DFT results

Task: estimate the PET-OMat-S+D3(BJ) (machine-learned potential) result for TePI (P3m1).
Answer: average volume per atom 29 Å³ per atom

Q: What does PBEsol give for AgAsSe2 (R3m)?
A: The average volume per atom is 21 Å³ per atom.
In the lab, AgAsSe2 (R-3m) shows a volume of 22.54 Å³/atom (diffraction).

Q: What does r2SCAN give for W2N (ditungsten nitride) (Pnnm)?
A: The average volume per atom is 12 Å³ per atom.

Q: What does HSE06 give for beta-gallium(III) oxide (C2/m) (+3% biaxial strain parallel to (010))?
A: The average volume per atom is 11 Å³ per atom.
Experiment gives unstrained Ga2O3 (C2/m) a volume of 10.44 Å³/atom (273 K, diffraction).

Task: estimate the r2SCAN result for LiCa2AgCl6 (R3).
Answer: average volume per atom 25 Å³ per atom

Q: What does optPBE-vdW give for Ag2ScBO4 (I-4)?
A: The average volume per atom is 13 Å³ per atom.

Q: What does r2SCAN give for lithium niobate-type magnesium metatitanate (-0.5% [0001] uniaxial strain)?
A: The average volume per atom is 10 Å³ per atom.
In experiments on unstrained MgTiO3 (R-3), the volume is 10.25 Å³/atom (diffraction).

Q: What does r²SCAN+rVV10 give for Ge3O4 (P21/c)?
A: The average volume per atom is 13 Å³ per atom.

Q: What does r²SCAN+SOC give for PdRbCsF4 (Pmmm)?
A: The average volume per atom is 23 Å³ per atom.

Task: estimate the PBEsol result for Cs4Cu4TeSe3 (Cm).
Answer: average volume per atom 37 Å³ per atom

Q: What does PBEsol give for Ti4AlC2S (P-6m2)?
A: The average volume per atom is 13 Å³ per atom.

Q: What does rVV10 give for As2SSe2 (R-3m)?
A: The average volume per atom is 23 Å³ per atom.

Task: estimate the PET-MAD-S 1.6 (machine-learned potential) result for PdMoV2 (P4/mmm).
Answer: average volume per atom 14 Å³ per atom

Q: What does MACE-MPA-0 (machine-learned potential) give for Sc3AlC (P63/mmc)?
A: The average volume per atom is 18 Å³ per atom.

Q: What does LDA+U give for LiYO2 (P63/mmc)?
A: The average volume per atom is 14 Å³ per atom.
As measured, LiYO2 (P21/c) has a volume of 12.87 Å³/atom (diffraction).

Q: What does HSE06 give for VZrAs (I4/mmm)?
A: The average volume per atom is 16 Å³ per atom.

Task: estimate the PBEsol result for ZrScN2 (P4/mmm) (-1.5% [110] uniaxial strain).
Answer: average volume per atom 11 Å³ per atom

Q: What does r2SCAN give for Au5Sc (P4/mmm)?
A: The average volume per atom is 18 Å³ per atom.

Q: What does PET-OMat-S (machine-learned potential) give for CaAlNi4 (F-43m)?
A: The average volume per atom is 14 Å³ per atom.

Task: estimate the PET-OMAD-S (machine-learned potential) result for Al2Ga2B3Sb7 (I-4m2).
Answer: average volume per atom 24 Å³ per atom

Q: What does PET-OMat-S (machine-learned potential) give for NiAs-type SnIr (at 6 GPa)?
A: The average volume per atom is 19 Å³ per atom.
Measurements on SnIr (P63/mmc) at ambient pressure find a volume of 19.05 Å³/atom (diffraction).

Q: What does PET-MAD-S 1.6 (machine-learned potential) give for ZnCdLi2P2 (R3m)?
A: The average volume per atom is 17 Å³ per atom.

Task: estimate the PET-OMat-S (machine-learned potential) result for PdZrTe4 (P-3m1).
Answer: average volume per atom 29 Å³ per atom

Task: estimate the PBEsol result for InAlGa2P2Bi2 (Amm2).
Answer: average volume per atom 27 Å³ per atom